orthorhombic ScTe3Tl (#36)
functional: r²SCAN+D3(BJ)
remark: without LO-TO splitting
highest phonon wavenumber at q = 0 (without LO–TO splitting): 230 cm-1

orthorhombic C2Hf3N2Ti (#65)
functional: PET-OMat-S (machine-learned potential)
remark: without LO-TO splitting
highest phonon wavenumber at q = 0 (without LO–TO splitting): 712 cm-1

tetragonal Ca2PdSn (#123)
functional: PBEsol
remark: without LO-TO splitting
highest phonon wavenumber at q = 0 (without LO–TO splitting): 198 cm-1

rhombohedral Ge7SSe5Te (#160)
functional: r2SCAN
remark: doubtful: it relaxed to a cell whose proportions differ from the given one's by over 8%; without LO-TO splitting
highest phonon wavenumber at q = 0 (without LO–TO splitting): 256 cm-1

orthorhombic Cu2Se2SiTe (#44)
functional: PET-MAD-S 1.6 (machine-learned potential)
remark: without LO-TO splitting
highest phonon wavenumber at q = 0 (without LO–TO splitting): 407 cm-1

tetragonal CdS (#87)
functional: r2SCAN
remark: without LO-TO splitting
highest phonon wavenumber at q = 0 (without LO–TO splitting): 338 cm-1
experiment: CdS (F-43m): highest zone-centre phonon 246 cm⁻¹ (film, 4.1 nm, 100 K, in situ resonant Raman)

tetragonal AuTi2 (#139)
functional: HISS
remark: without LO-TO splitting
highest phonon wavenumber at q = 0 (without LO–TO splitting): 332 cm-1

tetragonal As2Ga4InP3 (#119)
functional: HSE06
remark: without LO-TO splitting
highest phonon wavenumber at q = 0 (without LO–TO splitting): 372 cm-1

Cs2KCo3Se6 (C2/m), +1.2% biaxial strain in the (100) plane
functional: r2SCAN
remark: without LO-TO splitting
highest phonon wavenumber at q = 0 (without LO–TO splitting): 267 cm-1

orthorhombic Ga5P4Sb (#44)
functional: r2SCAN
remark: without LO-TO splitting
highest phonon wavenumber at q = 0 (without LO–TO splitting): 381 cm-1

hexagonal RbScTe2 (#194)
functional: PET-MAD-S 1.6 (machine-learned potential)
remark: without LO-TO splitting
highest phonon wavenumber at q = 0 (without LO–TO splitting): 256 cm-1

monoclinic Cl3Sn (#12), under 2 GPa
functional: rVV10
remark: doubtful: the cells may differ in a second way, such as a distortion that only some of them made, so their differences needn't come from the stated change; without LO-TO splitting
highest phonon wavenumber at q = 0 (without LO–TO splitting): 361 cm-1

trigonal CaO6Rh2 (#162)
functional: HSE06
remark: doubtful; without LO-TO splitting
highest phonon wavenumber at q = 0 (without LO–TO splitting): 894 cm-1

rhombohedral HgMg2Se5Zn2 (#160), +3% [11-20] uniaxial strain
functional: PET-OMat-S+D3(BJ) (machine-learned potential)
remark: without LO-TO splitting
highest phonon wavenumber at q = 0 (without LO–TO splitting): 324 cm-1

orthorhombic C4CuN3 (#46), fixed AgC4N3 cell
functional: r²SCAN+D3(BJ)
remark: without LO-TO splitting
highest phonon wavenumber at q = 0 (without LO–TO splitting): 2215 cm-1

tetragonal MnO (#131)
functional: SevenNet-0 (machine-learned potential)
remark: not the ground state; without LO-TO splitting
highest phonon wavenumber at q = 0 (without LO–TO splitting): 407 cm-1
experiment: MnO (antiferromagnetic, rhombohedrally distorted rocksalt, Fm-3m): highest zone-centre phonon 292 cm⁻¹ (single crystal, 5 K, far-infrared reflectivity)

cubic AgCaCuY (#216)
functional: PBEsol
remark: without LO-TO splitting
highest phonon wavenumber at q = 0 (without LO–TO splitting): 202 cm-1

orthorhombic AuSn2 (#58)
functional: PET-OMat-S (machine-learned potential)
remark: without LO-TO splitting
highest phonon wavenumber at q = 0 (without LO–TO splitting): 147 cm-1

tetragonal CoGe2IrLu (#119), fixed LaCoIrGe2 cell
functional: r2SCAN
remark: without LO-TO splitting
highest phonon wavenumber at q = 0 (without LO–TO splitting): 241 cm-1

trigonal I6TiV (#162)
functional: rVV10
remark: not the ground state; without LO-TO splitting
highest phonon wavenumber at q = 0 (without LO–TO splitting): 216 cm-1

LaZrCo2Sn2 (P-3m1)
functional: r2SCAN
remark: without LO-TO splitting
highest phonon wavenumber at q = 0 (without LO–TO splitting): 216 cm-1

monoclinic Au5Ta (#12), under 3 GPa
functional: EAM (force field)
remark: doubtful: it relaxed to a cell whose proportions differ from the given one's by over 8%; without LO-TO splitting
highest phonon wavenumber at q = 0 (without LO–TO splitting): 132 cm-1

KNaPb2Br6 (R3), +2.4% uniaxial strain along [1-100]
functional: r2SCAN
remark: without LO-TO splitting
highest phonon wavenumber at q = 0 (without LO–TO splitting): 145 cm-1

rhombohedral S3SnZn (#148)
functional: r²SCAN+D3(BJ)
remark: without LO-TO splitting
highest phonon wavenumber at q = 0 (without LO–TO splitting): 366 cm-1